We ran r2SCAN meta-GGA on calcium diazenide in I4/mmm and found that its V/N is 12.9 Å³ per atom.
When Mo3Al2C in P4132 is calculated with r2SCAN meta-GGA, the V/N is 13.4 Å³ per atom.
We ran r2SCAN meta-GGA on TiRe₂FeAl₂ in C2/m and found that its V/N is 14.2 Å³ per atom.
When In2Te3 (F-43m) is measured, the volume is 35.18 Å³/atom (diffraction). We ran r2SCAN+rVV10 on Bi2Te3-type indium(III) telluride in R3̄m and found that its V/N is 30.9 Å³ per atom.
We ran r2SCAN meta-GGA on K₅Li₃BaMgNi₂As₄S₄ in P1̄ and found that its V/N is 24.2 Å³ per atom.
When La₃Ga₄ClF in R3m is calculated with r2SCAN+rVV10, the V/N is 23.5 Å³ per atom.
We ran r2SCAN meta-GGA on FeCoB8 in P2/m and found that its V/N is 7.2 Å³ per atom.
We ran HSE06 hybrid DFT on Li₃Ga₅N₆ in R3m and found that its V/N is 10.5 Å³ per atom.
When Mg4GeS2 in Fd-3m is calculated with r2SCAN meta-GGA, the V/N is 22.5 Å³ per atom.
When Rh₅AlAs₂ in Pbam (treated as non-magnetic) is calculated with r2SCAN+rVV10, the V/N is 14.3 Å³ per atom.
We ran r2SCAN meta-GGA on Al3BC3 in R3c and found that its V/N is 10.5 Å³ per atom.
We ran r2SCAN meta-GGA on Ti₂AgC in Pmmn and found that its V/N is 14.0 Å³ per atom.
When WC-type chromium monocarbide in P6̄m2 is calculated with r2SCAN meta-GGA, the V/N is 8.2 Å³ per atom.
We ran HSE06 hybrid DFT on zinc aluminum telluride in P4̄2₁m and found that its V/N is 31.1 Å³ per atom.
When PdHf₁₅O₃₂ in C2 is calculated with r2SCAN meta-GGA, the V/N is 12.2 Å³ per atom.
When VPt₈ in I4/mmm is calculated with r2SCAN meta-GGA, the V/N is 15.0 Å³ per atom.